Simulation summary

crystal, space group, theory, calculated band gap [eV], experiment
Hg2GeS4, Pmn21, r²SCAN, 1.5, -
NaLaCd2O4 (sodium lanthanum cadmium oxide), C2/c, HSE, 3.0, -
KCe(BO3)(TeO3), R3, HSE, 3.3, -
K2UZrO6, Fm-3m, r²SCAN, 2.3, -
AgScF4 (silver scandium fluoride), P21/c, HSE, 4.3, -
monoclinic rubidium tantalate, -, GW (G₀W₀@r2SCAN), 5.8, -
Ba3InS4Cl, I4/mcm, HSE, 3.9, -
silyl rubidium (RbSiH3), R3m, HSE, 3.5, -
Mg2GaTaO6 (magnesium gallium tantalum oxide), R3, DD-r2SCANH with spin-orbit coupling, 7.0, -
Ba3Th3Sb2As4, P-3m1, r2SCAN+rVV10, 0.2, -
tetragonal lithium yttrium fluoride, -, DD-r2SCANH with spin-orbit coupling, 13.7, "band gap 10.3 eV (scheelite, single crystal)"
potassium calcium bromide (KCaBr3), Cmcm, HSE, 5.8, -
CaBe2Cl6 (calcium beryllium chloride), C2/c, HSE, 7.0, -
intermetallic OsIr4PtBe4, P4/mmm, r²SCAN, 0.0, -
NaNbO2 (sodium niobium oxide), P63/mmc, r2SCAN+rVV10, 1.7, -
zirconium nitride bromide (ZrNBr), Pmmn, DD-r2SCANH with spin-orbit coupling, 3.5, -
SrZrN2, R-3m, HSE, 1.2, -
Li2CaGeO4, I-42m, HSE, 6.2, -
Ba3PCl3, Pm-3m, HSE, 1.7, -
CaCuN (calcium copper nitride), P4/mmm, r²SCAN, 0.0, -
LiAg3O2 (lithium silver oxide), Ibam, HSE, 1.9, -
CsHg5Cl11 (cesium mercury chloride), C2/m, r2SCAN+rVV10, 3.0, -
Rb2BaNb2O7 (rubidium barium niobium oxide), C2/m, HSE, 3.1, -
lithium aluminum molybdate (LiAlMo2O8), P2, HSE, 3.8, -
Rb2LiSc(BO3)2, P-3m1, HSE, 5.8, -
Li5SbO5, C2/m, HSE, 5.2, -
Rb2I6BrCl, P1, HSE, 2.5, -
Hf2PdSb3 (hafnium palladium antimonide), P-4m2, r²SCAN, 0.0, -
Ca3PbH4, P4/mmm, r²SCAN, 0.0, -
hexagonal cesium cadmium trichloride, -, HSE, 4.0, optical gap 4.75 eV (optical absorption)
LiWO3(OH), P-1, r²SCAN, 3.4, -
beryllium titanate (BeTiO3), R-3c, HSE, 4.0, -